DFT results

RuNb3C2N2 (P3m1) | GAM | density of states within about 0.2 eV of the Fermi level 0.479 states/eV per atom
Rb2PdH6 (Fm-3m) | HSE | volume 17.5 Å³ per atom
copper germanium telluride (Cm), Cm ordered phase | HSE | density of states within about 0.4 eV of the Fermi level 0.270 states/eV per atom
cubic hafnium dioxide | HSE12 | calculated smallest direct gap 5.926 eV [measured: HfO2 (monoclinic, P21/c): smallest direct gap = 5.61 eV (powder, 300 K, diffuse reflectance)]